crystal  space group  theory  volume per atom [Å³ per atom]  measured
Ti4C3Bi  C2/m  r2SCAN  13.8  -
SnCo4Ti4Sb3  P-43m  r2SCAN  16.8  -
SeO2 (selenium dioxide)  P4_12_12  r²SCAN+rVV10  13.9  SeO2 (P42/mbc): volume = 14.58 Å³/atom (139 K, diffraction)
Ti10Sn2C9  P-3m1  r2SCAN  11.8  -
Na3As (sodium arsenide)  P6/mmm  r²SCAN+rVV10  32.4  Na3As (P63/mmc): volume = 25.17 Å³/atom (diffraction)
W2Ta2As  P4mm  r2SCAN  16.9  -
ordered Sc0.1Al0.9N  P3m1  r2SCAN  10.6  -
ordered CaSe0.75S0.25  Pm-3m  r²SCAN+rVV10  25.1  -
Hg5Hf9C8  C2/m  r2SCAN  15.9  -
CaHg3Cd3O7HCl  C2/m  r²SCAN+rVV10  15.5  -
BiAu3Pt2Pd4  I4/mmm  r²SCAN+rVV10  16.4  -
Ba3Si2Te2  P2/c  r²SCANh  41.1  -